Q: What does hybrid DFT (HSE06) give for Li₃VTe₄ (space group P4̄3m, cubic)?
A: The theoretical bandgap energy is 1.84 eV.

Experiment gives YC2 (CaC2 type (C11a), body-centred tetragonal, I4/mmm) a band gap of 0 eV (a metal, no gap).
Q: What does hybrid DFT (HSE06) give for YC₂ (space group C2/m, monoclinic)?
A: The theoretical bandgap energy is 0.00 eV.

Task: estimate the DFT (r2SCAN) result for Zr3Fe2Ni (space group I4/mmm).
Answer: theoretical bandgap energy 0.00 eV

Q: What does WC give for BeCu₂GeS₄ (space group I4̄, tetragonal) (-1% biaxial strain in the (001) plane)?
A: The theoretical bandgap energy is 1.16 eV.

Q: What does WC give for Hf₅Al₂N₃ (space group R3̄m, rhombohedral)?
A: The theoretical bandgap energy is 0.00 eV.

Q: What does hybrid DFT (HSE06) give for TiNb₂AlC₂ (space group P6₃/mmc, hexagonal) (+3.38% shear strain between [1-100] and [0001])?
A: The theoretical bandgap energy is 0.00 eV.

Task: estimate the hybrid DFT (HSE06) result for MgZn6Se5Te2 (space group R3m).
Answer: theoretical bandgap energy 1.25 eV

Q: What does DFT-PBEsol give for V₃As₂ (space group P4/m, tetragonal)?
A: The theoretical bandgap energy is 0.00 eV.

Q: What does hybrid DFT (HSE06) give for BaSb₃ (space group P2₁/c, monoclinic) (-2.4% biaxial strain in the (001) plane)?
A: The theoretical bandgap energy is 0.89 eV.

Q: What does DFT (r2SCAN) give for CrFeSi₂ (space group Fm3̄m, cubic)?
A: The theoretical bandgap energy is 0.00 eV.

Q: What does hybrid DFT (HSE06) give for MgPb₄Zn₂Te₇ (space group Imm2, orthorhombic)?
A: The theoretical bandgap energy is 0.80 eV.

Q: What does rev-vdW-DF2 give for TaW₂ReS₈ (space group Cm, monoclinic) (-1% uniaxial strain along [001])?
A: The theoretical bandgap energy is 0.00 eV.

Q: What does r2SCAN+D3(BJ) give for C4H6Te4 (space group P21/c) (remark: doubtful: the cells may differ in a second way, such as a distortion that only some of them made, so their differences needn't come from the stated change)?
A: The theoretical bandgap energy is 0.00 eV.

Q: What does GW (G0W0 from PBE) give for W₂CrSe₄Te₂ (space group P3m1, trigonal)?
A: The theoretical bandgap energy is 0.78 eV.

Task: estimate the GW (G0W0 from HSE06) result for C₆H₁₆O₁₄ (space group P1̄, triclinic).
Answer: theoretical bandgap energy 8.50 eV

Q: What does DFT (r2SCAN) give for Ba₂AuAg₃Sn₄ (space group P4̄m2, tetragonal)?
A: The theoretical bandgap energy is 0.00 eV.

Q: What does DFT-PBEsol give for MnFe (space group R3̄m, rhombohedral)?
A: The theoretical bandgap energy is 0.00 eV.

As measured, ZnO2 (Pa-3) has a band gap of 4.5 eV (nanostructure, optical measurement).
Q: What does DD-PBE0 give for cubic ZnO₂ (+2% uniaxial strain along [110])?
A: The theoretical bandgap energy is 4.92 eV.

Task: estimate the rev-vdW-DF2 result for CrSCl (space group P3m1) (at 6 GPa).
Answer: theoretical bandgap energy 0.74 eV

Q: What does hybrid DFT (HSE06) give for TiW₂Al₅ (space group P4/mmm, tetragonal) (+0.5% uniaxial strain along [110])?
A: The theoretical bandgap energy is 0.00 eV.

In the lab, SrZnO2 (Pnma) shows a band gap of 3.95 eV (nanostructure, optical absorption edge).
Task: estimate the DFT (r2SCAN) result for SrZnO₂ (space group P4/mmm, tetragonal).
Answer: theoretical bandgap energy 0.00 eV

Q: What does M06-HF give for C₁₈H₁₂Br₄ (space group P1̄, triclinic)?
A: The theoretical bandgap energy is 6.74 eV.

Task: estimate the DFT (r2SCAN) result for Ni₂CuSn (space group Fm3̄m, cubic) (+4.5% shear strain between [110] and [001]).
Answer: theoretical bandgap energy 0.00 eV

Q: What does HSEsol give for D019 WCo3 (space group P63/mmc) (+2.4% biaxial strain in the (0001) plane)?
A: The theoretical bandgap energy is 0.00 eV.

Q: What does MN15 give for TlAsP₂O₆ (space group P2₁, monoclinic)?
A: The theoretical bandgap energy is 6.40 eV.

Task: estimate the PBEsol0 result for CdMoF₆ (space group R3̄, rhombohedral) (+1.6% biaxial strain in the (0001) plane).
Answer: theoretical bandgap energy 2.97 eV

Q: What does hybrid DFT (HSE06) give for LaZnAl2Si (space group I4mm)?
A: The theoretical bandgap energy is 0.00 eV.

Q: What does hybrid DFT (HSE06) give for LiSb3O4Br2 (space group Amm2) (-1% biaxial strain in the (100) plane)?
A: The theoretical bandgap energy is 2.52 eV.

Task: estimate the DFT (LDA) result for NaLi3O4 (space group P-1) (P-1 order with 44% unlike pairs) (remark: doubtful: the cells may differ in a second way, such as a distortion that only some of them made, so their differences needn't come from the stated change).
Answer: theoretical bandgap energy 2.26 eV

Measurements on unstrained V3Ge (Pm-3n) find a band gap of 0 eV (a metal, no gap).
Q: What does HSE12 give for A15 V3Ge (space group Pm-3n) (+2.25% shear strain between [001] and [110])?
A: The theoretical bandgap energy is 0.00 eV.

Task: estimate the DFT (r2SCAN) result for Ti₂TaNb₅ (space group P4₂/mmc, tetragonal).
Answer: theoretical bandgap energy 0.00 eV

Task: estimate the HSEsol result for Sr3Al2In4 (space group C2/m).
Answer: theoretical bandgap energy 0.00 eV